Q: What does GGA-PBE give for ordered PtGe0.25Si0.75 (#160)?
A: The atomic volume is 15.6 A^3/atom.

Task: estimate the r²SCAN result for Ta3Sn (Pm-3m).
Answer: atomic volume 18.7 A^3/atom
As measured, Ta3Sn (Pm-3n) has a volume of 18.36 Å³/atom (diffraction).

Task: estimate the GGA-PBE result for Ruddlesden–Popper Sr2FeO3F (+0.5% biaxial strain parallel to (001)).
Answer: atomic volume 14.4 A^3/atom
Experimentally, unstrained Sr2FeO3F (P4/nmm) has a volume of 13.95 Å³/atom (diffraction).

Task: estimate the PET-OMat-S (machine-learned potential) result for SnPbSe2 (P4/mmm).
Answer: atomic volume 29.0 A^3/atom

Task: estimate the GGA-PBE result for the gallium antimonide GaSb.
Answer: atomic volume 30.0 A^3/atom

Q: What does GGA-PBEsol give for the gallium aluminum nitride GaAl6N7 (#160) (-0.5% biaxial strain parallel to (0001))?
A: The atomic volume is 10.5 A^3/atom.

Q: What does GGA-PBEsol give for HgGeSb2 (#160)?
A: The atomic volume is 31.6 A^3/atom.

Q: What does PW91 give for the nickel silicide NiSi (#59) (+1.2% biaxial strain parallel to (001))?
A: The atomic volume is 11.9 A^3/atom.
In experiments on unstrained NiSi (Pnma), the volume is 12.15 Å³/atom (diffraction).

Task: estimate the RPBE result for ordered In0.5Ga2.5P2 (#160).
Answer: atomic volume 22.9 A^3/atom

Q: What does PET-OMAD-S (machine-learned potential) give for ordered NiP0.5As0.5 (#187) (+1% biaxial strain parallel to (0001))?
A: The atomic volume is 13.2 A^3/atom.

Task: estimate the GGA-PBE result for CdMg3O4 (P3m1).
Answer: atomic volume 13.3 A^3/atom

Q: What does r²SCAN give for PbZn2PSb (P4mm) (at 1 GPa)?
A: The atomic volume is 24.9 A^3/atom.

Q: What does GGA-PBEsol give for Cd2V2O7 (C2/m)?
A: The atomic volume is 14.1 A^3/atom.
Experimentally, Cd2V2O7 (P-1) has a volume of 12.79 Å³/atom (296 K, diffraction).

Task: estimate the PET-OMat-S (machine-learned potential) result for B-Ta2O5 (#15) (at a pressure of 4 GPa).
Answer: atomic volume 12.0 A^3/atom
In the lab, Ta2O5 (Pmmm) at ambient pressure shows a volume of 12.73 Å³/atom (diffraction).

Q: What does GGA-PBEsol give for CuAlTe2 (P3m1) (+0.5% biaxial strain in the (0001) plane)?
A: The atomic volume is 27.2 A^3/atom.

Task: estimate the GGA-PBEsol result for intermetallic Ti2Ni (#227) (remark: doubtful: the cell may not be fully relaxed).
Answer: atomic volume 14.4 A^3/atom
Measurements on it find a volume of 15.11 Å³/atom (diffraction).